Formula	Space group	Functional	Remark	Result	measured
SrNb2O4	Pbcm	HSE06 hybrid DFT	-	net magnetic moment μ 0.00 μB per atom	-
ErO2Rb	#166	r2SCAN meta-GGA	-	crystallographic density D_x 7.12 g/cc; energy relative to the most stable decomposition products -108 meV atom⁻¹	-
GeNaZn	#129	r2SCAN meta-GGA	-	enthalpy of formation -0.13 eV/atom	-
In5LiRh6	#10	r2SCAN meta-GGA	-	enthalpy of formation -0.51 eV/atom	-
calcite-type ScBO3	R-3c	DFT (PBEsol)	-	crystallographic density D_x 3.47 g/cc; energy relative to the most stable decomposition products 20 meV atom⁻¹	density 3.45 g/cm³ (calcite type)
Al3CoNb2	#53	r2SCAN meta-GGA	-	average energy of a set of vacancies 2.68 eV	-
Ca4Mg2O4Ru	#139	r²SCAN+rVV10	-	E_surf for the lowest-energy termination of the most easily formed face 0.91 J/m²; Φ (lowest-energy face, lowest-energy termination) 1.24 eV	-
SiC	P-6m2	HSE06 hybrid DFT	-	calculated band gap E_g 1.28 eV	SiC (6-layer polytype, P63mc): band gap 3.02 eV (an indirect gap, less the exciton's binding energy, at 4.2 K, by photoluminescence)
CsBa24O24	Cmmm	r²SCAN+rVV10	-	net magnetic moment μ 0.00 μB per atom	-
Ba2GaGeN (20-1)	#11	r²SCAN+rVV10	-	E_surf 0.68 J/m²	-
TiNbAl2	I4/mmm	r²SCAN with the RPA's correction	-	average vacancy-set energy with RPA correction 1.98 eV	-
Hg5SSe4 (11-20)	#160	the study of adsorption in HSE06 (starting from r²SCAN+rVV10's structures)	at this coverage	HSE06-calculated hydrogen adsorption energy ΔE_H 0.43 eV	-